DFT results

According to r2SCAN, averaged at 300 K, over all directions, cubic MgZn3Se4 in P-43m, no. 215 has a direction-averaged hole mass of 0.80 m₀.

In experiments on GdGa2 (P6/mmm), the formation enthalpy is -218.4 kJ/mol (high-temperature direct synthesis calorimetry). According to r²SCAN, hexagonal GdGa2 in P6/mmm, no. 191 has a formation energy of -0.74 eV/atom.

At the HSE06 level, orthorhombic DyMoB4 in Pbam, no. 55 (remark: 4f levels left out) shows a calculated smallest direct gap of 0.60 eV.

According to r²SCAN, rhombohedral Sc3Pd4 in R-3, no. 148 has a G-modulus of 28 GPa and a modulus of elasticity in tension of 78 GPa.

At the DD-RSH-CAM with spin-orbit coupling level, orthorhombic Cd3Zn2TeSe4 in Imm2, no. 44 shows a calculated energy band gap of 1.63 eV.

According to r2SCAN+rVV10, Zr4CN3 in R-3m has a magnetic moment per atom of 0.00 μ_B/atom.

According to r2SCAN+U, monoclinic Ba3Mo2O8 in C2, no. 5 has a K0 of 58 GPa.

According to r²SCAN, Zr8O2N3 in C2/m has a signed distance to the hull of all other phases (positive above) of 109 meV/atom, an energy of cohesion of 6.78 eV/atom and a DOS at EF of 0.41 per eV per atom.

At the r²SCAN level, tetragonal Gd2O2(SeO4) in I-42m, no. 121 shows a ρ of 6.44 g cm⁻³, a signed distance to the hull of all other phases (positive above) of 71 meV/atom and an energy of cohesion of 5.51 eV/atom.

In experiments on Al0.75Ga0.25N (alloy, wurtzite, P63mc), the band gap is 5.25 eV (film, 300 K, deep-UV photoluminescence). According to r2SCAN+rVV10, monoclinic GaAl3N4 in Pm, no. 6 has a calculated energy band gap of 4.14 eV.

Experimentally, Ti2O3 (R-3c) has a cohesive energy of 6.641 eV per atom (heats of formation). Experimentally, Ti2O3 (hexagonal, R-3c) has a density of 4.6 g/cm³ (theoretical density). According to r²SCAN, Th2S3-type titanium(III) oxide in Pnma, no. 62 has a ρ of 5.31 g cm⁻³, a signed distance to the hull of all other phases (positive above) of -19 meV/atom and an energy of cohesion of 6.73 eV/atom.

At the r²SCAN level, hexagonal Zr10Hg3Sb3 in P-62m, no. 189 shows a formation energy of -0.53 eV/atom.

At the r2SCAN+D4 level, tetradymite-type Sb2Te2Se in R-3m, no. 166 shows a ρ of 5.70 g cm⁻³ and a signed distance to the hull of all other phases (positive above) of 19 meV/atom.

According to the study of doping limits (r2SCAN+rVV10, against HSE06's band edges), Cu2GeSeS2 in Imm2 has an E_CBM − E_pin for n-type doping of -0.10 eV, a p-type doping limit above the VBM of -0.51 eV and a larger of the n-type and p-type doping limits of -0.10 eV.

At the r2SCAN+rVV10 level, 1T-tantalum ditelluride in P-3m1, no. 164 shows a G-modulus of 24 GPa and a modulus of elasticity in tension of 60 GPa.

According to r²SCAN, the (015) face of orthorhombic PdPt4 in Immm, no. 71 has an E_surf of 1.65 J/m2.